DFT results

* Li₃SbO₄ (P4̄3n): LDA effective mass of electrons 0.50 m_0
* NbRu₂Ni (P4/mmm): HSE06 electronic density of states near the Fermi level (within about 0.2 eV) 0.503 states/eV per atom, mean Fermi speed 6.629 10⁵ m/s
* MgP₂O₆ (P3̄1m): MACE-MPA-0 (machine-learned potential) cell volume per atom 8.9 Å³/atom
* Ag15P4S16Cl3 (I-43d), +3% biaxial strain in the (110) plane: PET-OMAD-S (machine-learned potential) (remark: doubtful: the cells may differ in a second way, such as a distortion that only some of them made, so their differences needn't come from the stated change) cell volume per atom 21.0 Å³/atom [experimental value: unstrained Ag15P4S16Cl3 (I-43d): volume 21.49 Å³/atom (diffraction)]
* Au₂Zn₃Ga₃ (R32): r2SCAN E_form -0.09 eV per atom
* CsZn₄P₃ (R3̄m): MACE-MPA-0 (machine-learned potential) cell volume per atom 22.2 Å³/atom [experimental value: CsZn4P3 (P4/mmm): volume 21.56 Å³/atom (200 K, diffraction)]
* KLaZrSnO₆ (I4̄), -2% biaxial strain in the (110) plane: PBEsol (remark: doubtful) hole effective mass mh* harmonically averaged over directions 1.618 m_0
* Co₃Ni₂ (P4/mmm): MEAM (force field) elastic stiffness coefficient c44 119.0 GPa, Poisson's ratio νH in the Hill approximation 0.302, isotropic aggregate VP 6.079 km s⁻¹, isotropic aggregate VS 3.236 km s⁻¹, Debye temperature from elastic wave velocities 483.7 K
* MoTi₂S₄Se₂ (P3̄m1), on the lattice of MoSn2S4Se2: r2SCAN+rVV10 calculated bandgap 0.00 eV
* NbGe (Immm), -1.5% uniaxial strain along [100]: r2SCAN electronic density of states near the Fermi level (within about 0.2 eV) 0.271 states/eV per atom, mean Fermi speed 3.442 10⁵ m/s, elastic strain energy 2.056 meV per atom, uniaxial normal stress (compression negative) -2.259 GPa
* delafossite YCuO2 (R-3m): HSE06 cell volume per atom 15.3 Å³/atom
* MgRh4Al3 (P4/mmm): PBEsol+DMFT largest screened d-shell local moment in the paramagnetic phase 0.000 Bohr magnetons, highest instantaneous on-site magnetic moment of the d electrons 1.092 Bohr magnetons, mass enhancement m*/m 1.078
* MgCrF₅ (C2/c), spins parallel: WC largest single-site spin moment (m_max) 2.322 Bohr magnetons
* Y4Ag3Hg (P4/mmm): r2SCAN electronic density of states near the Fermi level (within about 0.2 eV) 0.616 states/eV per atom
* HfNb2WC4 (R3m): r2SCAN E_form -0.61 eV per atom
* Nb₂Fe₃Co (P6₃/mmc): PBEsol a-axis lattice constant 4.683 Å, unit cell dimension c 7.811 Å, ρ 9.230 g/cc, nearest-neighbor distance averaged over all atoms 2.467 Å
* Fe₂Co₄AlGa (P4/nmm): r2SCAN cell volume per atom 11.4 Å³/atom
* Li₂YScS₄ (P2/m): r2SCAN Voigt–Reuss–Hill shear modulus 36.05 GPa, VRH Young's modulus 88.92 GPa, Poisson's ratio νH in the Hill approximation 0.233, isotropic aggregate VP 5.896 km s⁻¹, isotropic aggregate VS 3.478 km s⁻¹
* M-YNbO₄, +3.38% shear strain between [100] and [010]: LDA hole effective mass mh* harmonically averaged over directions 1.732 m_0
* InAl₃N₃As (P3m1): PBEsol cell volume per atom 14.2 Å³/atom
* rutile HfO₂ (P4₂/mnm): MACE-MPA-0 (machine-learned potential) K0 211 GPa [experimental value: HfO2 (PbCl2 type, Pnma): bulk modulus 340 GPa]
* NpF₄ (I4₁/amd): PBEsol net spin moment 0.60 μB per atom
* hexagonal WC (P-6m2), +2.4% uniaxial strain along [1-100], other dimensions held: HSEsol calculated bandgap 0.00 eV [experimental value: unstrained WC (P-6m2): band gap 0 eV (a metal, no gap)]
* NaRuO₃ (P2₁/c): PBEsol K0 36 GPa
* Sc₂CoCrO₆ (R3̄): SevenNet-l3i5 (machine-learned potential) (remark: without LO-TO splitting) highest optical phonon frequency at Γ 624 cm⁻¹
* Ca₂SnPbAsP (P4mm), +3% biaxial strain in the (001) plane: r2SCAN a-axis lattice constant 4.382 Å, unit cell dimension c 8.947 Å, ρ 4.949 g/cc, nearest-neighbor distance averaged over all atoms 2.666 Å, shortest center-to-vertex distance in the As coordination polyhedron 2.637 Å, distance from arsenic to the furthest atom in its first coordination sphere 3.100 Å
* AlSiO3 (P-31m), -1% uniaxial strain along [1-100]: TASK calculated lowest direct bandgap 7.199 eV
* Ta3PtS4Te4 (R3m): BEEF-vdW (remark: doubtful: it includes the strain energy of another functional's geometry) E_form -0.57 eV per atom
* MoSiO₂ (P3m1), at 2 GPa: optB88-vdW calculated bandgap 0.00 eV
* In₂BP₂As (Cm): PET-MAD-S 1.6 (machine-learned potential) lowest zone-centre optic mode frequency (negative when imaginary) 66.06 cm⁻¹
* WRu₅ (P6̄2m): MACE-MPA-0 (machine-learned potential) elastic stiffness coefficient c44 150.1 GPa, Poisson's ratio νH in the Hill approximation 0.294, isotropic aggregate VP 6.717 km s⁻¹, isotropic aggregate VS 3.627 km s⁻¹, Debye temperature from elastic wave velocities 495.8 K
* Ga₂GeN (P6₃/mmc): PBEsol cell volume per atom 13.8 Å³/atom